Simulation summary

Mn-W-Al compound Mn2WAl [Fm-3m, #225] / r2SCAN / formation energy from the elements: -0.08 eV atom⁻¹
Ti2ReCo2Be [P4/mmm] / r2SCAN / formation energy from the elements: -0.29 eV atom⁻¹
Ga4Ti5O16 [C2/m] / r2SCAN / formation energy from the elements: -2.82 eV atom⁻¹
Hf-Ru-Pt-In compound HfRu2PtIn2 [P4/mmm, #123] / r2SCAN / formation energy from the elements: -0.53 eV atom⁻¹
magnesium zirconium nitride (Mg2ZrN2) [P-3m1, #164] / vdW-DF-cx / formation energy from the elements: -1.18 eV atom⁻¹
Be3Ga8GeSi2B2As16 [P1] / r2SCAN / formation energy from the elements: -0.29 eV atom⁻¹
Sc3ZrO [Pm-3m], no spin / r2SCAN / formation energy from the elements: -1.16 eV atom⁻¹
Ti2ReCo [Fm-3m] / r2SCAN / formation energy from the elements: -0.45 eV atom⁻¹
Ba2LaN2Br [P-3m1] / r²SCAN+rVV10 / formation energy from the elements: -1.48 eV atom⁻¹
cesium zirconium nitride (CsZr2N3) [P-3m1, #164] / r2SCAN / formation energy from the elements: -1.43 eV atom⁻¹
HfZr2O3 [P-62c] / r2SCAN / formation energy from the elements: -2.86 eV atom⁻¹
PrIr4Ga [P6/mmm] / r2SCAN / formation energy from the elements: -0.54 eV atom⁻¹
L10 CoNi / r2SCAN / formation energy from the elements: -0.01 eV atom⁻¹
Nb3In [Pm-3n] / r2SCAN / formation energy from the elements: -0.05 eV atom⁻¹
D023 hafnium trialuminide / r2SCAN / formation energy from the elements: -0.44 eV atom⁻¹; vs experiment: formation enthalpy -148 kJ/mol (powder, 300 K, high-temperature direct drop calorimetry)
Zr5Si3O [P63/mcm, #193] / r2SCAN / formation energy from the elements: -1.39 eV atom⁻¹
Hf2Ta2C3 [R-3m] / r2SCAN / formation energy from the elements: -0.92 eV atom⁻¹
t-hafnia / r2SCAN / formation energy from the elements: -3.75 eV atom⁻¹; vs experiment: HfO2 (phase not stated): formation enthalpy -1120 kJ/mol (298 K)
ZrNb3Re4 [Im-3m] / r2SCAN / formation energy from the elements: -0.33 eV atom⁻¹
calcium lead hafnium oxide (Ca2PbHfO6) [P21/m, #11] / PBEsol / formation energy from the elements: -2.62 eV atom⁻¹
Sc6Zn2N [R-3] / r2SCAN / formation energy from the elements: -0.67 eV atom⁻¹
Sr2NF (strontium nitride fluoride) [I41/amd, #141] / r2SCAN / formation energy from the elements: -2.06 eV atom⁻¹
tantalum molybdenum carbide (TaMoC) [Pnma, #62] / r2SCAN / formation energy from the elements: -0.44 eV atom⁻¹
Sc2Ti2V3Mo5B8C4 [Amm2, #38] / PBEsol / formation energy from the elements: -0.72 eV atom⁻¹